Simulation summary

PBE+D3(BJ) run on ordered SnS0.75Se1.25 in No. 8, +2% equibiaxial strain in (100) finished: theoretical band gap = 0.5 eV
LDA run on HfZrVN3 in No. 164, P-3m1 configuration, 33% heteroatomic pairs finished: density of states within about 0.4 eV of the Fermi level = 0.507 states/eV per atom
WC run on BaSrSnTiO6 in No. 47 finished: volume = 13 Å³ per atom
GW (G₀W₀@PBEsol) run on Ga2AlN3 in No. 156, ε_[11-20] = +3%, uniaxial finished: theoretical smallest direct gap = 3.602 eV; vs experiment: Ga2AlN3 (alloy, P63mc): band gap = 4.09 eV (film, photoluminescence peak)